First-principles data

Formula  Symmetry  System  Theory  Remark  Result  measured
trigonal Hf₂CsN₃  P3̄m1, No. 164  -  DFT-LDA  -  computed band gap 1.11 eV  -
hexagonal Ga₂Cu₄Zr₃  P6̄2m, No. 189  -  PET-MAD-S 1.6 (machine-learned potential)  -  Hill shear modulus 62.20 GPa; VRH-averaged elastic modulus E 159.4 GPa; stiffness matrix element C11 193.6 GPa; stiffness matrix element C12 77.35 GPa; stiffness matrix element C13 91.60 GPa; stiffness matrix element C33 183.1 GPa  -
trigonal Ti₂CO  P3̄m1, No. 164  -  SevenNet-0 (machine-learned potential)  -  stiffness matrix element C44 85.27 GPa; ν_VRH 0.332; polycrystalline P-wave velocity 7.837 km s⁻¹; transverse wave speed cT in a polycrystalline solid 3.929 km s⁻¹; θD from the mean sound velocity 604.5 K  -
monoclinic RbSiH₂  C2, No. 5  +1% biaxial strain in the (100) plane  DFT (PBEsol)  -  volume per atom 23.4 Å^3/atom  -
Ti6Al3CN2  Cm  -  DFT (r2SCAN)  -  mass per unit volume 4.239 g/cm3; ⟨dNN⟩ 2.266 Å; lattice parameter a 5.192 Å; b 8.992 Å; lattice parameter c 7.065 Å; lattice angle β of the conventional cell 104.2 deg  -
rhombohedral GaIn₃ScN₅  R3m, No. 160  -0.75% biaxial strain in the (0001) plane  DFT (PBEsol)  -  total energy per atom referenced to zero strain 1.446 meV per atom; average in-plane normal stress (+ tensile, − compressive) -2.166 GPa  -
RuAgO4  I-4  -  DFT (PBEsol)  without LO-TO splitting  highest phonon wavenumber at q = 0 (without LO–TO splitting) 805 cm⁻¹  -
cubic W₅Ta₃  Im3̄m, No. 229  -  DFT (PBEsol)  -  bulk modulus B 281 GPa  -
triclinic WTaV₂Ge₈  P1̄, No. 2  -  DFT (r2SCAN)  -  DOS near EF (about ±0.4 eV) 0.340 states/eV per atom; highest Γ-point phonon frequency of the simulation cell 266.5 cm⁻¹; enthalpy of mixing ΔH_mix from the C2/m end members VTaGe₄ and VWGe₄ -1.115 meV per atom  -
CoRhFeGa  Pmmm  -  hybrid DFT (HSE06)  -  DOS near EF (about ±0.4 eV) 0.186 states/eV per atom; spin polarisation in the vicinity of the Fermi level 39.71 %; highest Γ-point phonon frequency of the simulation cell 286.7 cm⁻¹; maximum spin magnetic moment on a single atom 3.481 μ_B; enthalpy of mixing ΔH_mix from the P4/mmm end members Co₂FeGa and Rh₂FeGa -38.04 meV per atom  -
cubic AlY₃N  Pm3̄m, No. 221  -  DFT (r2SCAN)  -  volume per atom 21.7 Å^3/atom  -
TiAl3-type Ga₃Nb  -  -0.8% uniaxial strain along [001]  DFT (PBEsol)  -  DOS near EF (about ±0.2 eV) 0.156 states/eV per atom; Fermi velocity averaged over the Fermi surface 3.495 10⁵ m/s; ab-plane unscreened plasma frequency 2.306 eV; orientationally averaged ρλ figure of merit 43.58 10⁻¹⁶ Ω m²; in-plane ρ0 × λ (⊥ c) 47.83 10⁻¹⁶ Ω m²; ρ × λ parallel to the c axis 36.99 10⁻¹⁶ Ω m²  -
CsBr3  P-1  -  DFT (PBEsol)  -  formation energy per atom -1.13 eV/atom  CsBr3 (Pnma): formation enthalpy = -1.121 eV/atom (298.15 K, National Bureau of Standards evaluation of measurements)
W2VMoC4  R3m  -  DFT (r2SCAN)  -  formation energy per atom 0.00 eV/atom  -
hexagonal Zr₃Mg  P6̄m2, No. 187  -  HISS+SOC  -  volume per atom 23.7 Å^3/atom  -
tetragonal Zn₆AuPdIr₄  I4/mmm, No. 139  +1% uniaxial strain along [001]  DFT (PBEsol)  -  DOS near EF (about ±0.4 eV) 0.496 states/eV per atom; total energy per atom referenced to zero strain 0.571 meV per atom; σ_uniaxial (tensile > 0) 1.203 GPa  -